{"compound": "Sc2CoIn8", "space_group": "P4/mmm", "method": "PET-OMat-S (machine-learned potential)", "volume [Å³/atom]": 22.3}
{"compound": "triclinic C10Br22", "space_group": "P-1", "method": "rVV10", "remark": "doubtful: the cells may differ in a second way, such as a distortion that only some of them made, so their differences needn't come from the stated change", "formation enthalpy [eV atom⁻¹]": 0.11}
{"compound": "rhombohedral S", "space_group": "R-3", "system": "at 2 GPa", "method": "DFT-r2SCAN", "calculated Eg (direct) [eV]": 2.265}
{"compound": "trigonal Ti3Ta3C4", "space_group": "P3m1", "method": "MACE-MPA-0 (machine-learned potential)", "formation enthalpy [eV atom⁻¹]": -0.61}
{"compound": "monoclinic C4H10F4SiS2", "space_group": "P21/c", "method": "SCAN0", "calculated Eg (direct) [eV]": 7.696}
{"compound": "orthorhombic Hg2GeSiAs4", "space_group": "Aem2", "method": "PET-OMAD-S (machine-learned potential)", "formation enthalpy [eV atom⁻¹]": 0.05}
{"compound": "orthorhombic InO", "space_group": "Immm", "method": "DFT-r2SCAN", "harmonic mean of the directional hole effective masses [m_0]": 0.223, "Voigt–Reuss–Hill shear modulus [GPa]": 26.45, "Hill-averaged Young's modulus [GPa]": 72.68, "Poisson's ratio (Voigt–Reuss–Hill average)": 0.374, "longitudinal sound velocity vl (polycrystalline) [km/s]": 4.707}
{"compound": "tetragonal CsKOsO4", "space_group": "I-4", "system": "in the CsRbOsO4 lattice", "method": "MACE-MPA-0 (machine-learned potential)", "Voigt–Reuss–Hill shear modulus [GPa]": 3.62, "Hill-averaged Young's modulus [GPa]": 10.04, "stiffness matrix element C11 [GPa]": 22.02, "stiffness matrix element C12 [GPa]": 12.35, "stiffness matrix element C13 [GPa]": 10.34, "stiffness matrix element C33 [GPa]": 23.52}
{"compound": "AmOBr", "system": "two-dimensional (2D) nanosheet, under an in-plane biaxial strain of +1.5%", "method": "DFT-PBEsol", "lowest optical-branch frequency at the BZ center (negative for an imaginary mode) [cm^-1]": 63.31}
{"compound": "scheelite-type YVO4", "method": "DFT-r2SCAN", "volume [Å³/atom]": 11.8, "measured": "YVO4 (I41/amd): volume 13.28 Å³/atom (diffraction)"}
{"compound": "Be2F3I", "space_group": "Cm", "system": "+1.5% uniaxial strain along [010], other dimensions held", "method": "rev-vdW-DF2", "energy relative to the unstrained structure [meV/atom]": 1.061, "σ_uniaxial (tensile > 0) [GPa]": 1.545}
{"compound": "BaSrS2O8", "space_group": "P-3m1", "method": "DFT-HSE06", "calculated Eg (direct) [eV]": 6.808}